Simulation summary

We ran PBE+D3(BJ) on Hf3Te4 [R-3m] (+0.75% biaxial strain in the (0001) plane) (remark: doubtful) and found that its energy relative to the unstrained cell is 0.812 meV/atom. We ran DFT-PBE on SiGe2C [P-6m2] and found that its energy of formation is 0.22 eV/atom. We ran DFT-PBE on RuCo2NiSi8 [P2/m] and found that its energy of formation is -0.40 eV/atom. We ran MACE-MPA-0 (machine-learned potential) on zinc-blende ZnTe (+3% biaxial strain in the (001) plane) and found that its energy relative to the unstrained cell is 8.667 meV/atom and its mean in-plane stress, positive in tension is 1.514 GPa. We ran MACE-MPA-0+D3(BJ) (machine-learned potential) on GaB3N3P [Pmm2] (remark: without LO-TO splitting) and found that its top optical phonon is 1100 cm-1. We ran DFT-PBEsol on PdNi [P-6m2] (+2.25% biaxial strain in the (10-10) plane, other dimensions held) and found that its mean distance to the nearest neighbour is 2.637 Å, its shortest distance from Pd to its first shell of neighbours is 2.637 Å and its longest distance from Pd to its first shell of neighbours is 2.720 Å. We ran MACE-MPA-0 (machine-learned potential) on a freestanding sheet of SnTeSe and found that its energy of formation is -0.22 eV/atom. When Cd7S3Se2Te2 [Imm2] (+1% biaxial strain in the (010) plane) is calculated with DFT-PBE, the lattice constant a is 4.431 Å, the lattice constant b is 30.53 Å, the lattice constant c is 6.235 Å, the density is 5.104 g/cm³, the mean distance to the nearest neighbour is 2.647 Å and the shortest distance from S to its first shell of neighbours is 2.576 Å. We ran DFT-PBEsol on ScRh3Co3P4 [Pm] (-2.4% uniaxial strain along [010]) and found that its density of states within about 0.4 eV of the Fermi level is 0.593 states/eV per atom, its energy relative to the unstrained cell is 5.245 meV/atom and its uniaxial stress, positive in tension is -5.455 GPa. We ran DFT-PBEsol on Fe6PtCo [P4/mmm] (+1.5% biaxial strain in the (110) plane) and found that its density of states within about 0.2 eV of the Fermi level is 0.657 states/eV per atom, its spin polarisation near the Fermi level is -39.91 %, its largest spin moment on one atom is 2.696 μB and its mean in-plane stress, positive in tension is 3.763 GPa. When NaSn2As2 [R-3m] is calculated with DFT-PBEsol, the lattice constant a is 4.007 Å, the lattice constant c is 27.46 Å, the density is 5.351 g/cm³ and the mean distance to the nearest neighbour is 2.764 Å. Measurements on it find a = 4, c = 27.562 Å (rhombohedral layered Zintl phase, hexagonal setting, powder XRD). We ran DFT-PBE on thortveitite-type In2Ge2O7 (-1.6% uniaxial strain along [100]) and found that its volume is 13.4 Å³/atom. Experimentally, unstrained In2Ge2O7 (C2/m) has a volume of 12.54 Å³/atom (diffraction). When SnSi5 [P3m1] is calculated with PET-OMat-S (machine-learned potential), the elastic constant C44 is 41.88 GPa, the Poisson's ratio (Hill average) is 0.234, the Vickers hardness (empirical estimate) is 7.167 GPa, the longitudinal speed of sound in a polycrystal is 6.579 km/s, the transverse speed of sound in a polycrystal is 3.874 km/s and the elastic Debye temperature is 451.6 K. When Ta3Mo2C5 [Immm] (-1% biaxial strain in the (100) plane) is calculated with r2SCAN+SOC, the density of states within about 0.2 eV of the Fermi level is 0.444 states/eV per atom. We ran DFT (LDA) on NiV2O6 [C2/m] (remark: doubtful) and found that its hole mass (harmonic mean over directions) is 3.180 m_e. When AuCu5Sn6 [C2/m] (-1.5% biaxial strain in the (010) plane) is calculated with DFT-PBE, the longest distance from Cu to its first shell of neighbours is 2.811 Å and the strain normal to the (010) plane is 1.526 %.